Calculations on N substituting for O (site 4 of 5) in SiO2 in C2 (1 in 16) with DFT (PBE) yield a computed largest spacing between adjacent energy levels near the Fermi level of 3.821 eV and a computed occupied-unoccupied gap of 0.569 eV. Experiment gives undoped SiO2 (amorphous, fused silica) a band gap of 9.0 eV (298 K).
With DFT (PBE), we obtain for Al$_{2}$GaInN$_{4}$ in P$\bar{4}$2m a computed largest spacing between adjacent energy levels near the Fermi level of 2.002 eV and a computed occupied-unoccupied gap of 2.002 eV.
With PBE0, we obtain for substitutional Al on the In site (Al$_{\mathrm{In}}$) in InSc$_{3}$N$_{4}$ in C2/m (1-in-4 replacement) a computed largest spacing between adjacent energy levels near the Fermi level of 2.428 eV and a computed occupied-unoccupied gap of 2.428 eV.
Calculations on rock-salt ScN in Fm-3m with r2SCAN meta-GGA yield a computed largest spacing between adjacent energy levels near the Fermi level of 0.329 eV and a computed occupied-unoccupied gap of 0.329 eV. Experimentally, it has a band gap of 1.2 eV (rock salt, ARPES).
With optB88-vdW, we obtain for substitutional Ag on the Mg site (Ag$_{\mathrm{Mg}}$) in ZnMgO$_{2}$ in P$\bar{4}$m2 (1-in-8 replacement) a computed largest spacing between adjacent energy levels near the Fermi level of 1.284 eV and a computed occupied-unoccupied gap of 0.160 eV. When ZnMgO2 (alloy, P63mc) is measured, the band gap is 4.5 eV (film).
With DFT-LDA, we obtain for Cd$_{2}$SSe in P3m1 a computed largest spacing between adjacent energy levels near the Fermi level of 0.688 eV and a computed occupied-unoccupied gap of 0.688 eV.
With r2SCANh, we obtain for GeSi$_{4}$ in R$\bar{3}$m a computed largest spacing between adjacent energy levels near the Fermi level of 1.175 eV and a computed occupied-unoccupied gap of 1.175 eV. Experiment gives Si0.8Ge0.2 (alloy, amorphous) an optical gap of 1.62 eV (film, hydrogenated (a-Si1-xGex:H), glow discharge).
With DFT (PBEsol), we obtain for substitutional Si on the Ga site (Si$_{\mathrm{Ga}}$) (site 3 of 4) in AlGa$_{4}$As$_{5}$ in R3m (1-in-12 replacement) a computed largest spacing between adjacent energy levels near the Fermi level of 0.320 eV and a computed occupied-unoccupied gap of 0.000 eV. Experiment gives Al0.2Ga0.8As (alloy, F-43m) a band gap of 1.7 eV (film, host layers of quantum well solar cell).
With r2SCAN+D3(BJ), we obtain for SnSi$_{5}$C$_{6}$ in R3 a computed largest spacing between adjacent energy levels near the Fermi level of 2.725 eV and a computed occupied-unoccupied gap of 2.725 eV.
Calculations on a neutral Zr vacancy in Zr3SiO8 in P-43m (48-atom cell) with WC yield a computed largest spacing between adjacent energy levels near the Fermi level of 3.212 eV and a computed occupied-unoccupied gap of 0.354 eV.
Calculations on substitutional C on the P site (C$_{\mathrm{P}}$) in B$_{2}$NP in R3m (1-in-7 replacement) with r2SCAN meta-GGA yield a computed largest spacing between adjacent energy levels near the Fermi level of 0.508 eV and a computed occupied-unoccupied gap of 0.000 eV.
Calculations on ZnCdSe$_{2}$ in P3m1 with HSE06@PBE yield a computed largest spacing between adjacent energy levels near the Fermi level of 1.619 eV and a computed occupied-unoccupied gap of 1.619 eV. As measured, ZnCdSe2 (alloy, F-43m) has a band gap of 2.1 eV (experimental value quoted from Adachi's 2009 compilation).